Simulation summary

According to LDA, ScBa2BiO6 (space group P4/mmm) has a mean atomic volume of 15 Å^3/atom.
According to SevenNet-0 (machine-learned potential), hexagonal C3 Mo2 Si1 Ti2 (space group P6_3/mmc) has a lowest zone-center optical phonon frequency (negative if imaginary) of 44.45 cm-1.
According to PBE+D3(BJ), CdZnSe2 (space group R3m) (+1% biaxial strain in the (0001) plane) has a calculated Eg (direct) of 0.724 eV. Experiment gives unstrained CdZnSe2 (alloy, F-43m) a band gap of 2.1 eV (experimental value quoted from Adachi's 2009 compilation).
According to HSE06@PBE, an atomically thin sheet of yttrium sesquisulfide (at the lattice parameters of Y2Se3) has a calculated electronic band gap of 3.7 eV.